Simulation summary

wurtzite GaAs (space group P63mc) by r2SCAN+rVV10 => average volume per atom 22.5 Å³ per atom [experiment: GaAs (F-43m): volume 22.59 Å³/atom (diffraction)]
tetragonal K2Cu4Co2S5 (space group I4/mmm, No. 139) by PBEsol (remark: the magnetic order is undecided) => largest atom-resolved magnetic moment 0.67 μB, saturation magnetization 0.08 T, absolute spin polarisation at the Fermi level 23 %, E(lowest non-FM order) − E(FM) 0.0 meV per magnetic atom
tetragonal ZrMnPd6 (space group P4/mmm, No. 123), (112) slab by r2SCAN => γ_surf 1.66 J m⁻²
trigonal InTiN2 (space group P3, No. 143) by r2SCAN => formation energy -0.94 eV per atom
trigonal TiFeAs2 (space group P-3m1, No. 164) by r2SCAN => average volume per atom 18.7 Å³ per atom
monoclinic Mg3FeInN4 (space group P2_1/c, No. 14) by r2SCAN => crystallographic density Dx 4.50 g cm⁻³, cohesive energy of the solid 4.03 eV per atom
rhombohedral Zn4MoO7 (space group R3, No. 146) by r2SCAN => crystallographic density Dx 3.66 g cm⁻³, cohesive energy of the solid 4.25 eV per atom
MgNpRuO6 (space group P42nm) by r2SCAN => largest atom-resolved magnetic moment 1.17 μB, saturation magnetization 0.00 T, E(lowest non-FM order) − E(FM) -19 meV per magnetic atom